With rev-vdW-DF2, we obtain for Cs2BaSnBr2Cl4 (space group I4/mmm) a lowest optical phonon at the zone centre (negative if imaginary) of -58.08 cm⁻¹.

Calculations on PtPdSi2 (space group Pmn21) with DFT (LDA) yield a volume of 15 Å³/atom.

With DFT-PBE, we obtain for MoCr2Si6 (space group C222) (biaxial ε∥ = -0.8%, (001) plane) a volume of 12 Å³/atom.

Calculations on Zn2HfSnO6 (space group R3) with DFT-PBEsol yield a volume of 11 Å³/atom.

Calculations on hessite (silver telluride) with DFT-PBEsol (remark: doubtful) yield a density of states within about 0.4 eV of the Fermi level of 0.088 states/eV per atom.

Calculations on TiNi2Ag (space group Fm-3m) with EAM (force field) (remark: doubtful: the cell is unstable against strain in DFT) yield a shear modulus (Hill average) of 32.96 GPa, a Young's modulus (Hill average) of 90.77 GPa, an elastic constant C11 of 132.2 GPa, an elastic constant C12 of 118.5 GPa, an elastic constant C44 of 79.93 GPa and a Poisson's ratio (Hill average) of 0.377.

Calculations on YAlO3 (space group R32) (-1.2% uniaxial strain along [1-100]) with hybrid DFT (HSE06) yield a calculated band gap of 6.0 eV.

Calculations on TaNb3VN5 (space group R3m) (under 8 GPa pressure) with DFT (r2SCAN) yield a change in volume of -2.378 %.

Calculations on Re3B (space group Cmcm) (under biaxial strain of -2.25% in the (001) plane, other dimensions fixed) with CHGNet 0.3.0 (machine-learned potential) yield an energy relative to the unstrained cell of 30.91 meV/atom and a mean in-plane stress, positive in tension of -18.65 GPa.

With DFT (LDA), we obtain for rock-salt vanadium monoxide (space group Fm-3m) (remark: not the ground state; doubtful) a density of states within about 0.2 eV of the Fermi level of 1.105 states/eV per atom and a mean Fermi velocity of 4.655 10⁵ m/s.

Calculations on Mg6CdZnO8 (space group P4/mmm) (-2% uniaxial strain along [001]) with DFT-PBEsol (remark: doubtful) yield a hole mass (harmonic mean over directions) of 0.649 m_e.

As measured, WSSe (P3m1) has an optical gap of 1.9 eV (film, 1 layer, 0 K, photoluminescence). Calculations on 2H-WSSe (space group P63mc) with HSE06@PBE yield a calculated band gap of 1.2 eV.